First-principles data

DFT-PBEsol gives a (10-10)-oriented surface of CoMn (space group P-3m1) (10.6 Å film) (remark: doubtful) an E_vac − E_F of 4.76 eV. DFT (r2SCAN) gives a (0001)-oriented surface of Co (cobalt) (space group P6/mmm) (10.4 Å film) (remark: doubtful: it includes the strain energy of another functional's geometry) a γ_surf of 2.26 J m-2. In the lab, Co (phase not stated) shows a mean surface energy of 1.95 J/m² (at melting point). sX-LDA predicts that K2NaCoN6O12 (space group Fm-3) has a calculated largest gap near E_F of 4.717 eV and a calculated gap between the highest occupied and lowest unoccupied levels of 4.717 eV. DFT-PBEsol gives a neutral Nb vacancy in TiNbMo2 (space group Fm-3m) (32-atom cell) an electronic DOS in a window of about ±0.4 eV centered on the Fermi energy of 1.049 states/eV per atom. DFT (LDA) gives a (110)-oriented surface of NiNb (space group P4/mmm) (5.7 Å film) an E_vac − E_F of 4.32 eV. DFT (r2SCAN) predicts that a (100)-oriented surface of MgSnN2 (magnesium tin nitride) (space group Pna21) (8.9 Å film) has a VBM depth below vacuum of 4.85 eV. DFT (LDA) predicts that the (010) surface of Au4InSn2 (space group Pbam) (15.6 Å film) has an E_vac − E_F of 4.66 eV. r2SCAN+rVV10 gives W7FeB4 (space group Amm2) (far pair) an electronic DOS in a window of about ±0.4 eV centered on the Fermi energy of 0.487 states/eV per atom, a spin polarization ratio near the Fermi energy of -4.41 %, a total spin magnetic moment of the cell of 4.936 Bohr magnetons and a maximum atom-resolved spin moment of 2.493 Bohr magnetons. MACE-MPA-0 (machine-learned potential) gives a neutral missing germanium atom in V2Ti2GeSi (space group P4mm) (24-atom cell, from the pure elements) a formation energy of 3.76 eV. hybrid DFT (HSE06) gives L12 Rh3Ta (space group Pm-3m) an electronic DOS in a window of about ±0.4 eV centered on the Fermi energy of 0.395 states/eV per atom. DFT (r2SCAN) gives Zn2BaSb2 (space group Pnma) a calculated gap between the highest occupied and lowest unoccupied levels of 0.082 eV. DFT (r2SCAN) gives P substituting for N (site 6 of 6) in Sc3GaAl2N6 (space group P3m1) (1 in 18) a substitution energy of 1.59 eV. DFT (r2SCAN) gives Co2MnGe (space group I4/mmm) a C13 of 164.8 GPa, a C33 of 305.3 GPa, a C44 of 144.2 GPa, a maximum atom-resolved spin moment of 3.243 Bohr magnetons, a Poisson's ratio ν_H in the Hill approximation of 0.282 and a longitudinal wave velocity of the polycrystalline aggregate of 6.325 km s⁻¹. In the lab, Co2MnGe (Fm-3m) shows an ordered moment of 3.25 μB (for Mn, XMCD). DFT (r2SCAN) predicts that a substitutional indium impurity at the lead site (next to 6 Te) in Sn3Pb3SeTe5 (space group P2/m) (1 in 6) has a lattice constant a of 7.763 angstrom, a lattice parameter b of 4.507 angstrom, a unit cell dimension c of 11.06 angstrom, an average nearest-neighbor distance at the 6-coordinate dopant site of 3.157 angstrom and a per-atom volume change ΔV/V_0 of -1.427 %. DFT-PBEsol predicts that AgAuSb (space group F-43m) has a bulk modulus K of 96 GPa. hybrid DFT (HSE06) predicts that a substitutional niobium impurity at the hafnium site (site 1 of 3) in Hf5ScC6 (space group C2/m) (1 in 20) has an electronic DOS in a window of about ±0.4 eV centered on the Fermi energy of 0.170 states/eV per atom. DFT (r2SCAN) predicts that Bi substituting for Ti in A15 Ti3Ir (space group Pm-3n) (1 in 24) has an electronic DOS in a window of about ±0.4 eV centered on the Fermi energy of 1.173 states/eV per atom. DFT-PBEsol predicts that CrVGe2O8 (space group Imm2) has an electronic DOS in a window of about ±0.4 eV centered on the Fermi energy of 0.262 states/eV per atom, a spin polarization ratio near the Fermi energy of 98.58 %, a Hill-averaged shear modulus G_H of 123.8 GPa, a Hill-averaged Young's modulus of 317.0 GPa, an ω_max(Γ) of the simulation cell of 763.4 1/cm and a maximum atom-resolved spin moment of 1.966 Bohr magnetons. DFT (r2SCAN) predicts that CrB-type tantalum monoboride has a lattice constant a of 3.281 angstrom, a lattice parameter b of 8.695 angstrom and a unit cell dimension c of 3.157 angstrom. When TaB (Cmcm) is measured, a = 3.28, b = 8.67, c = 3.15 Å (polycrystal, X-ray diffraction, on the paper's own axes). PBEsol+D3(BJ) predicts that a 2D sheet of Bi5SbS3Te6 (remark: doubtful) has a VBM depth below vacuum of 5.01 eV. DFT-PBEsol gives La2Co3Ir3Rh4 (space group Imm2) a magnetic moment of 0.36 μB per atom. HISS gives the (10-10) surface of Ca3ZnAl3Ge2 (space group P-62m) (18.1 Å film) a calculated E_gap of 0.00 eV. optB88-vdW predicts that a (110)-oriented surface of Pt4CoFe5 (space group Pmmm) (6.5 Å film) has an E_vac − E_F of 4.99 eV. DFT (LDA) predicts that CsPbI3 (cesium lead iodide) (space group Cmcm) has an average volume per atom of 41.7 A^3/atom. As measured, CsPbI3 (Pnma) has a volume of 47.46 Å³/atom (295 K, diffraction). DFT-PBEsol gives a neutral missing platinum atom (next to 4 Al and 8 Pt) in AlPt6Zr (space group P4/mmm) (32-atom cell) an electronic DOS in a window of about ±0.4 eV centered on the Fermi energy of 0.426 states/eV per atom. DFT-PBEsol gives Co4IrTi (space group F-43m) a magnetic moment of 0.97 μB per atom. DFT-PBEsol predicts that a substitutional arsenic impurity at the germanium site in Hf2Ge (space group I4/mcm) (1 in 8) has an electronic DOS in a window of about ±0.4 eV centered on the Fermi energy of 0.426 states/eV per atom. r2SCAN+SOC predicts that TaFr2Cl6 (space group Fm-3m) has an electronic DOS in a window of about ±0.2 eV centered on the Fermi energy of 1.067 states/eV per atom. r2SCAN+SOC gives a neutral missing carbon atom in AuTi3C (space group Pm-3m) (40-atom cell, from the pure elements) (remark: doubtful) a formation energy of 2.87 eV. DFT-PBEsol predicts that Ir2B3 (space group P63/mmc) has a bulk modulus K of 307 GPa. rev-vdW-DF2 gives a neutral Zr vacancy (next to 4 S and 2 Se) in a sheet of Zr3S2Se4 (27-atom cell) (remark: doubtful) a VBM depth below vacuum of 6.36 eV. DFT (LDA) predicts that Cu substituting for Zn (next to 3 S and 1 Te) in Cd2Zn2S3Te (space group Pm) (1 in 8) has a substitution energy of 1.40 eV.